Calculated properties

Formula, Space group, Case, Functional, Result, measured
monoclinic NbPtSe₄, No. 10, -, vdW-DF-cx, electronic density of states near the Fermi level (within about 0.2 eV) 0.607 states/eV per atom, -
Rh2CdIn3, Fmmm, -, r2SCAN, electronic density of states near the Fermi level (within about 0.2 eV) 0.450 states/eV per atom, -
rhombohedral Al₃Ga₂N₃P₂, No. 160, at 5 GPa, r2SCAN+SOC, electronic density of states near the Fermi level (within about 0.2 eV) 0.063 states/eV per atom, -
tetragonal Cu₂GaPSe₄, No. 121, -, r2SCAN+rVV10, electronic density of states near the Fermi level (within about 0.2 eV) 0.205 states/eV per atom, -
monoclinic CN₃Nb₄, No. 6, -, HSE06, electronic density of states near the Fermi level (within about 0.2 eV) 0.312 states/eV per atom, -
trigonal CN₄Ta₄Ti, No. 156, -, HSE06, electronic density of states near the Fermi level (within about 0.2 eV) 0.184 states/eV per atom; spin polarisation near the Fermi level 20.76 %; highest spin magnetic moment among all atomic sites 0.524 μB, -
YMn2Ga2C, P4/mmm, -, LDA, electronic density of states near the Fermi level (within about 0.2 eV) 0.666 states/eV per atom; spin polarisation near the Fermi level -23.88 %; highest spin magnetic moment among all atomic sites 0.941 μB, -
orthorhombic Sc₃SnTe₂, No. 71, -, WC, electronic density of states near the Fermi level (within about 0.2 eV) 0.443 states/eV per atom, -
tetragonal HfN₄RuZr₂, No. 139, -, HSE06, electronic density of states near the Fermi level (within about 0.2 eV) 0.383 states/eV per atom, -
orthorhombic Ba₂MnO₃, No. 71, -, HSE06, electronic density of states near the Fermi level (within about 0.2 eV) 0.100 states/eV per atom; spin polarisation near the Fermi level -18.61 %; highest spin magnetic moment among all atomic sites 3.422 μB, -
fluorite-type gold dialuminide, -, -, HSE06, electronic density of states near the Fermi level (within about 0.2 eV) 0.265 states/eV per atom; mean carrier speed at the Fermi energy 12.53 10⁵ m/s, -
cubic CoIrMgZr, No. 216, "+3% biaxial strain in the (110) plane, other dimensions held", r2SCAN, electronic density of states near the Fermi level (within about 0.2 eV) 0.300 states/eV per atom; mean carrier speed at the Fermi energy 3.143 10⁵ m/s; strain energy Es 31.51 meV atom⁻¹; average of the two in-plane principal stresses (tension taken as positive) 10.02 GPa, -
ThCr2Si2-type Co₂LaP₂, -, -, r2SCAN+SOC, electronic density of states near the Fermi level (within about 0.2 eV) 0.596 states/eV per atom; highest spin magnetic moment among all atomic sites 0.669 μB; max. abs. orbital moment on a single atom 0.012 μB, "ordered moment = 0.44 μB (tetragonal ThCr2Si2-type, for Co, neutron powder diffraction)"
hexagonal ordered Ag₂PdGa₀.₅Al₀.₅, No. 187, -, r2SCAN-L, electronic density of states near the Fermi level (within about 0.2 eV) 0.390 states/eV per atom, -
cubic WN (tungsten mononitride), No. 221, -, optPBE-vdW, electronic density of states near the Fermi level (within about 0.2 eV) 0.290 states/eV per atom, -
cubic MnNiTaTi, No. 216, -, AM05, electronic density of states near the Fermi level (within about 0.2 eV) 1.082 states/eV per atom; mean carrier speed at the Fermi energy 2.884 10⁵ m/s, -
tetragonal Al₃Ir₂Mn, No. 123, -, LDA, electronic density of states near the Fermi level (within about 0.2 eV) 0.467 states/eV per atom; spin polarisation near the Fermi level -71.65 %; highest spin magnetic moment among all atomic sites 1.466 μB, -
YPd2As2, P-3m1, -, HISS+SOC, electronic density of states near the Fermi level (within about 0.2 eV) 0.532 states/eV per atom, -
Ba2HgCu, R3m, -, PBEsol, electronic density of states near the Fermi level (within about 0.2 eV) 0.876 states/eV per atom; mean carrier speed at the Fermi energy 3.552 10⁵ m/s; Hill shear modulus 5.52 GPa; VRH-averaged elastic modulus E 14.87 GPa; C11 34.56 GPa; C12 23.38 GPa, -
Nb3W5, I-4m2, -, BEEF-vdW, electronic density of states near the Fermi level (within about 0.2 eV) 0.465 states/eV per atom, -
trigonal Al₄CuTi, No. 156, -, r2SCAN, electronic density of states near the Fermi level (within about 0.2 eV) 0.629 states/eV per atom; ħω_p (directional average) 5.008 eV; intraband plasma energy for polarisation parallel to the basal plane 5.549 eV; unscreened plasma frequency along c 3.695 eV; (ρλ)_avg over directions 10.11 10⁻¹⁶ Ω m²; ρ0λ within the basal plane 9.148 10⁻¹⁶ Ω m², -
tetragonal HSTb, No. 129, -, WC, electronic density of states near the Fermi level (within about 0.2 eV) 2.356 states/eV per atom; spin polarisation near the Fermi level -98.78 %; highest spin magnetic moment among all atomic sites 5.894 μB, -
tetragonal NbRh, No. 123, +1.2% shear strain between [100] and [001], PBEsol, electronic density of states near the Fermi level (within about 0.2 eV) 0.812 states/eV per atom; mean carrier speed at the Fermi energy 6.117 10⁵ m/s; strain energy Es 0.792 meV atom⁻¹; shearing stress (τ) 1.374 GPa, -
trigonal ordered Sn₀.₅Ge₀.₂₅Si₀.₂₅, No. 156, +0.75% biaxial strain in the (11-20) plane, LDA, electronic density of states near the Fermi level (within about 0.2 eV) 0.252 states/eV per atom; mean carrier speed at the Fermi energy 4.510 10⁵ m/s, -